Simulation summary

Calculations on the (11-20) hexagonal ordered Ta0.5Nb0.5C surface (space group P-6m2) (7.4 Å thin film) with PBE yield an electron work function of 4.10 eV.

Calculations on the (001) monoclinic BCsSe3 surface (space group P2_1/c) (12.2 Å thin film) with PBE+D3(BJ) yield a calculated band gap Eg of 1.59 eV.

With r2SCAN, we obtain for a 2D form of trigonal SSeTi (space group P3m1) (N = 3 layers) a density of states N(E) averaged over approximately EF ± 0.2 eV of 0.178 states/eV per atom.

With LDA, we obtain for a neutral Hg vacancy in Pt2HgSe3 (space group P-3m1) (36-atom cell) a density of states N(E) averaged over approximately EF ± 0.4 eV of 0.200 states/eV per atom.

Calculations on Sb_Se (site 2 of 3) in trigonal MoSe3TaTe (space group P3m1) (dopant: Sb, 16.7%) with rev-vdW-DF2 yield a cell parameter a of 3.383 angstrom, a length of lattice vector c of 13.72 angstrom, an avg. dopant–NN distance (3 neighbors) of 2.968 angstrom and a ΔV/V (per-atom volumes) of 0.838 %.

With PBE, we obtain for ScInAlN3 (space group P3m1) a compression modulus of 197 GPa.

Calculations on rhombohedral BiK2O6Sb (space group R3) with PBE yield a calculated band gap Eg of 1.48 eV.

Calculations on orthorhombic O4TaW (space group Cmmm) with revPBE yield a ΔEf of -2.02 eV per atom.

Calculations on a (010)-oriented surface of baddeleyite (O2Zr) (10.4 Å thin film) with PBEsol yield an ionization energy of 3.58 eV.

Calculations on the (100) orthorhombic AuPtSn8 surface (space group C222) (12.9 Å thin film) with PBEsol yield a nearest-neighbor distance averaged over all atoms of 2.729 angstrom, a geometric slab thickness excluding atomic radii of 12.21 angstrom and a minimum atomic pair distance r_min of 2.671 angstrom.

Calculations on a thin film exposing the (100) face of O2Ti (~12 Å thick, outermost O replaced by Se) with PBEsol yield an ionization energy of 6.50 eV.

With PBE, we obtain for the (11-20) trigonal ordered Sc0.5Al0.5N surface (space group P3m1) (5.0 Å thin film) a calculated minimum direct energy gap of 1.754 eV.

With LDA, we obtain for tetragonal B3NbV2 (space group I4/mmm) a ΔEf of -0.43 eV per atom.

Calculations on As_C (site 6 of 8) in trigonal C2SiTi (space group P3m1) (sublattice concentration 1/24) with PBEsol yield a calculated largest gap near EF of 0.963 eV and a calculated highest occupied to lowest unoccupied eigenvalue gap of 0.000 eV.

Calculations on HfTa2MoW2C6 (space group Pm) with PBE yield a calculated band gap Eg of 0.00 eV.

With HSE06@PBE, we obtain for the (110) tetragonal GeSe2 surface (space group I-42d) (10.7 Å thin film) a conduction band minimum below the vacuum level of 4.45 eV.

Calculations on a 2D form of ordered InTe0.5S0.5 with PET-OMAD-S (machine-learned potential) yield a mixing energy relative to isostructural InS and InTe sheets of 3.513 meV/atom.

Calculations on the (111) face-centered cubic Cu surface (12.6 Å thin film) with PW91 (remark: doubtful: it includes the strain energy of another functional's geometry) yield a surface energy γ of 1.28 J/m^2. In the lab, Cu (Fm-3m) shows a mean surface energy of 1.725 J/m² (crystal-vapour).

With PBEsol, we obtain for a (110)-oriented surface of thorite (O4SiTh) (7.6 Å thin film) a conduction band minimum below the vacuum level of 2.90 eV.

With RPBE, we obtain for Va_Si^0 (site 4 of 5) in monoclinic CSi5 (space group C2/m) (24 atoms per supercell) a density of states N(E) averaged over approximately EF ± 0.4 eV of 0.182 states/eV per atom.

Calculations on a 2D form of 3R-S2W (1-layer) with LDA yield a calculated band gap Eg of 2.01 eV. As measured, S2W (R3m) has an optical gap of 2.0 eV (nanostructure, 1 layer, 295 K, photoluminescence).

With PBEsol, we obtain for Se_N in hexagonal ordered Hf0.5Zr0.5N (space group P-6m2) (dopant: Se, 5.56%) a density of states N(E) averaged over approximately EF ± 0.4 eV of 0.260 states/eV per atom.

With PBEsol, we obtain for the (11-20) rhombohedral ordered In0.5Ga0.5N surface (space group R-3m) (9.4 Å thin film) a surface energy γ of 1.51 J/m^2.

Calculations on Sr_Y in tetragonal ClOY (sublattice concentration 1/8) with r2SCAN yield a ΔE_sub of 4.14 eV.

With HSE06@PBE, we obtain for the (010) orthorhombic N2SiZn surface (9.5 Å thin film) a conduction band minimum below the vacuum level of 3.28 eV.

With PBEsol, we obtain for monoclinic Ag4Au2In5Sn (space group Cm) (remark: doubtful: the cell and its end members may not have kept one structure) a ΔH_mix relative to Au3Ag4In5 (Cm) and Sn3Ag4In5 (Cm) of 37.17 meV/atom.

With PBEsol, we obtain for a thin film exposing the (001) face of NTh (~13 Å thick, outermost Th replaced by Hf) (remark: doubtful) an electron work function of 2.84 eV.

With PBEsol, we obtain for the (001) rutile-type F2Pd surface (8.7 Å thin film) an electron work function of 5.47 eV.

Calculations on In5AlP6 (space group P-4m2) with PBEsol yield a cell parameter a of 4.110 angstrom and a length of lattice vector c of 17.40 angstrom.

With PBE, we obtain for Al_i^0 in orthorhombic ordered Ba0.5Ca0.5Al2 (space group Pmmm) (24-atom host supercell, chemical potentials taken from the elemental phases) a defect formation enthalpy ΔHf of 0.10 eV.

Calculations on a sheet of WSSe (space group P-3m1) (1 layer) with PBE+D3(BJ) yield a cleavage energy Ecl of 0.57 J/m^2.

Calculations on β-NaFeO2-type GeN2Zn with revPBE+D3(BJ) yield a calculated minimum direct energy gap of 1.922 eV. Measurements on it find a band gap of 3.2 eV.